DFT results

## Bi1 Br1 Cl2 (space group Pnma, No. 62)
r2SCAN+D4 results
calculated band gap: 3.42 eV

## As4 K4 Pb1 Ra2 (space group P6₃cm, No. 185)
HSE06 results
calculated band gap: 0.83 eV

## As1 Te1 U1 (space group P4/nmm, No. 129)
PBE results
calculated band gap: 0.00 eV
measured: As1 Te1 U1 (UGeTe type, I4/mmm): band gap = 0 eV (metallic, no gap)

## Ga1 Mn1 O5 Sr2 (space group Ima2, No. 46)
PBE results
calculated band gap: 0.74 eV

## H2 In1 La2 Pt2 (space group P4/mbm, No. 127)
r²SCAN results
calculated band gap: 0.00 eV

## La1 Li1 O6 Tc2 (space group R32, No. 155)
r²SCAN results
calculated band gap: 1.38 eV

## PbHfCl6 (space group P-31c)
DD-r2SCANH with spin-orbit coupling results
calculated band gap: 4.90 eV

## Ca1 F8 Hf1 Li2 (space group I4̄, No. 82)
HSE06 results
calculated band gap: 9.46 eV

## Fe3 K1 Mg2 S7 (space group R3m, No. 160)
r²SCAN results
calculated band gap: 0.52 eV

## Au1 Cl6 Cs2 Li1 (space group I4/mmm, No. 139)
DD-r2SCANH with spin-orbit coupling results
calculated band gap: 3.32 eV

## Ra5PdTl2 (space group Fmmm)
r²SCAN results
calculated band gap: 0.00 eV

## Be5 Ir1 (space group F4̄3m, No. 216)
r²SCAN results
calculated band gap: 0.00 eV
measured: Be5 Ir1 (phase not stated): band gap = 0 eV (a metal, no gap)

## Ag2 K1 S4 V1 (space group I4̄2m, No. 121)
HSE06 results
calculated band gap: 0.63 eV

## I1 La1 Te1 (space group R3̄m, No. 166)
HSE06 results
calculated band gap: 2.80 eV

## Au1 F1 Hg2 S2 (space group C2, No. 5)
HSE06 results
calculated band gap: 2.53 eV

## Br1 I1 Li2 (space group P3m1, No. 156)
HSE06 results
calculated band gap: 5.12 eV

## pyrargyrite (Ag3SbS3) (space group R3c)
DD-r2SCANH with spin-orbit coupling results
calculated band gap: 1.80 eV
measured: band gap = 1.8 eV (pyrargyrite)

## CaUO4 (space group R-3m)
HSE06 results
calculated band gap: 3.83 eV

## Be2 Bi1 Ni3 (space group P4/nmm, No. 129)
r2SCAN+rVV10 results
calculated band gap: 0.00 eV

## Ge2 Sr1 Zn2 (space group P3̄m1, No. 164)
r²SCAN results
calculated band gap: 0.00 eV
measured: Ge2 Sr1 Zn2 (I4/mmm): band gap = 0 eV (metallic, no gap)

## Mg1 Pb1 Sn1 Sr3 (space group Pmc2₁, No. 26)
HSE06 results
calculated band gap: 0.21 eV

## In1 Ti2 (space group P3̄m1, No. 164)
r²SCAN results
calculated band gap: 0.00 eV

## Rb2AlF5 (space group P4/mmm)
HSE06 results
calculated band gap: 8.33 eV

## Hf3 Li2 O7 (space group P1̄, No. 2)
HSE06 results
calculated band gap: 6.30 eV

## Bi1 Li1 Ra1 (space group P6₃/mmc, No. 194)
HSE06 results
calculated band gap: 0.86 eV

## Co4 Ga2 W1 Zr1 (space group R3̄m, No. 166)
r²SCAN results
calculated band gap: 0.00 eV

## Al1 Ga1 Se4 Tl2 (space group P4̄m2, No. 115)
HSE06 results
calculated band gap: 1.38 eV

## Cs1 Sb12 V4 (space group Im3̄, No. 204), spin polarisation off
r²SCAN results
calculated band gap: 0.00 eV

## Au1 S2 Tl5 (space group I4/mcm, No. 140)
r²SCAN results
calculated band gap: 0.00 eV

## Cs1 O8 P3 (space group P1, No. 1)
DD-r2SCANH with spin-orbit coupling results
calculated band gap: 9.72 eV

## Ag1 Cd2 Ga1 Te4 (space group I4̄2m, No. 121)
r²SCAN results
calculated band gap: 0.92 eV

## F8 Fe1 Mn1 (space group Imm2, No. 44)
r2SCAN+U results
calculated band gap: 0.94 eV